DFT results

Crystal	Space group	Theory	Formation energy from the elements [eV per atom]	expt.
Zn2PN3	Cmc21	HSE06	-0.5	-
brannerite-type MgV2O6	C2/m	r²SCAN+rVV10	-2.7	formation enthalpy -2200 kJ/mol (298 K, Kubaschewski's thermochemical tables)
RbC8	Fddd	BEEF-vdW	0.0	formation enthalpy -48.5 kJ/mol, or -0.0559 eV/atom (from graphite and excess metal)
orthorhombic barium orthosilicate	Pnma	BEEF-vdW, with its ensemble's spread	-3.1	formation enthalpy -2287.8 kJ/mol (298 K)
C15 ScAl2	Fd-3m	r2SCAN	-0.5	formation enthalpy -141.6 kJ/mol (reaction calorimetry)
CuHg(SeO3)2	P21/c	r2SCAN	-0.8	-
antifluorite K2O	Fm-3m	optB86b-vdW	-1.2	formation enthalpy -361.5 kJ/mol (298 K)
beta-strontium cyanamide	-	MS2	-0.8	SrCN2 (phase not stated): formation enthalpy -72.5 kcal/mol, or -0.786 eV/atom (298 K)
hexagonal Nd3Ga3Ge2O10S3	P-62c	r²SCAN0	-2.4	-
half-Heusler ZrNiSn	F-43m	revPBE	-0.7	-
AgI	F-43m	r2SCAN	-0.3	formation enthalpy -14.91 kcal/mol (zinc blende (γ))
cubic europium hexaboride	Pm-3m	HSE06	-0.5	-
monoclinic SrHI3O9	P21/c	r²SCAN+D3	-0.9	-
C15 HoPt2	-	BEEF-vdW, with its ensemble's spread	-1.1	-
zinc-blende cadmium selenide	-	BEEF-vdW	-0.6	CdSe (P63mc): formation enthalpy -144.4 kJ/mol (298 K, third-law analysis of optical vapour pressures and published emf data)
CrB-type scandium monosilicide	Cmcm	BEEF-vdW, with its ensemble's spread	-0.8	-
cubic ScRh3	Pm-3m	HSE06	-0.8	formation enthalpy -207 kJ/mol, or -0.536 eV per atom (give or take 0.015, by direct synthesis calorimetry)
rutile SnO2	P42/mnm	LAK	-1.8	formation enthalpy -580.7 kJ/mol (tetragonal, 298 K)
cubic HfRh3	Pm-3m	r²SCAN+rVV10, corrected for spin-orbit coupling	-0.8	-
CaFe2O4-type strontium indate	-	r²SCANh	-2.2	-
tetragonal γ-lithium aluminate	-	BEEF-vdW	-2.8	formation enthalpy -1188 kJ/mol (298.15 K, isoperibol solution calorimetry)
TlCl	Pm-3m	r2SCAN	-1.2	formation enthalpy -204.1 kJ/mol (298 K)
monoclinic Rb3Nb2AsSe11	Cc	BEEF-vdW	-0.8	-
orthorhombic Sr2Si5N8	Pmn21	revTPSS	-1.3	-
Sc5Si3	P63/mcm	r2SCAN	-0.8	formation enthalpy -719.1 kJ/mol, or -0.9316 eV/atom (solute-solvent drop calorimetry at 1473 K)
hexagonal tungsten carbide	-	PBE+D3	-0.2	formation enthalpy -40.2 kJ/mol (298 K)
full-Heusler Co2FeGe	-	r2SCAN	-0.2	formation enthalpy -46 kJ/mol, or -0.12 eV per atom (give or take 0.022, at 298 K, by direct synthesis calorimetry)
hexagonal DyCuGe	P63mc	rVV10	-0.6	-
monoclinic KZn4(BO3)3	P2/c	r2SCAN	-2.1	-
defect chalcopyrite ZnGa2Se4	I-4	HSEsol	-0.8	-
β-cadmium tellurite	-	r²SCANh	-1.2	CdTeO3 (phase not stated): formation enthalpy -1.338 eV/atom (crystalline)
B2 PdAl	Pm-3m	PBE0	-1.0	PdAl (phase not stated): formation enthalpy -180 kJ/mol, or -0.95 eV/atom